Simulation summary

EuK₂GeSe₅ (P2₁/c, #14) by rev-vdW-DF2 => a-axis lattice constant 11.840 Å, lattice constant b 9.926 Å, unit-cell parameter c 8.779 Å, unit cell parameter beta 89.66 °
CdDyCsSe₃ (Cmcm, #63) by LDA => a-axis lattice constant 4.157 Å, lattice constant b 15.464 Å, unit-cell parameter c 10.804 Å [measured: a = 4.242, b = 15.827, c = 11.083 Å (153 K, diffraction, on the paper's own axes)]
KV₂O₁₃I₃ (Ima2, #46) by HSEsol => a-axis lattice constant 13.656 Å, lattice constant b 10.139 Å, unit-cell parameter c 7.970 Å [measured: a = 14.136, b = 10.201, c = 8.064 Å (293 K, diffraction, on the paper's own axes)]
WB₄ (P6₃/mmc, #194) by BEEF-vdW => a-axis lattice constant 2.956 Å, unit-cell parameter c 11.010 Å
Magnéli phase V₅O₉ by PBE+D3 => a-axis lattice constant 5.467 Å, lattice constant b 7.005 Å, unit-cell parameter c 8.351 Å, α 69.19 °, unit cell parameter beta 75.21 °, unit-cell parameter γ 70.82 ° [measured: a = 5.47 Å (four-circle X-ray diffraction, on the paper's own axes)]
Li₂SiO₃ (Cmc2₁, #36) by vdW-DF-cx => a-axis lattice constant 9.439 Å, lattice constant b 5.412 Å, unit-cell parameter c 4.681 Å [measured: a = 9.36, b = 5.395, c = 4.675 Å (diffraction, on the paper's own axes)]
TiCu₂Rb₂S₄ (P4₂/mcm, #132) by revTPSS => a-axis lattice constant 5.562 Å, unit-cell parameter c 13.292 Å [measured: a = 5.605, c = 13.154 Å (153 K, X-ray diffraction)]
PbLi₂GeS₄ (I4̄2m, #121) by r2SCAN0 => a-axis lattice constant 6.504 Å, unit-cell parameter c 7.820 Å [measured: a = 6.522, c = 7.76 Å (tetragonal, 173 K)]
Mo₂S₃ (P2₁/m, #11) by LAK => a-axis lattice constant 6.217 Å, lattice constant b 3.271 Å, unit-cell parameter c 8.909 Å, unit cell parameter beta 102.52 °
K2Mn(SO4)2·2H2O (P-1) by revTPSS => a-axis lattice constant 6.623 Å, lattice constant b 7.499 Å, unit-cell parameter c 10.806 Å, α 72.55 °, unit cell parameter beta 73.58 °, unit-cell parameter γ 69.06 °
kesterite-type ZnCu₂GeS₄ by HSEsol => a-axis lattice constant 5.284 Å, unit-cell parameter c 10.456 Å [measured: a = 5.342, c = 10.51 Å (X-ray diffraction)]
TmPO₄ (I4₁/amd, #141) by HSEsol => a-axis lattice constant 6.760 Å, unit-cell parameter c 5.902 Å [measured: a = 6.839, c = 5.986 Å (tetragonal)]
CoPS₃ (C2/m, #12) by HSE06+D3 (remark: D3 may have made this false) => a-axis lattice constant 5.844 Å, lattice constant b 10.140 Å, unit-cell parameter c 6.491 Å, unit cell parameter beta 107.58 ° [measured: a = 5.901 Å (on the paper's own axes)]
barite-type KClO₄ by r2SCANh => a-axis lattice constant 8.761 Å, lattice constant b 5.638 Å, unit-cell parameter c 7.227 Å [measured: a = 8.768, b = 5.624, c = 7.204 Å (120 K, diffraction, on the paper's own axes)]
B2 AgSc by rVV10 => a-axis lattice constant 3.443 Å [measured: a = 3.412 Å (diffraction)]
B2 RhY (Pm3̄m, #221) by HSE => a-axis lattice constant 3.410 Å [measured: a = 3.41 Å (CsCl type, 298 K)]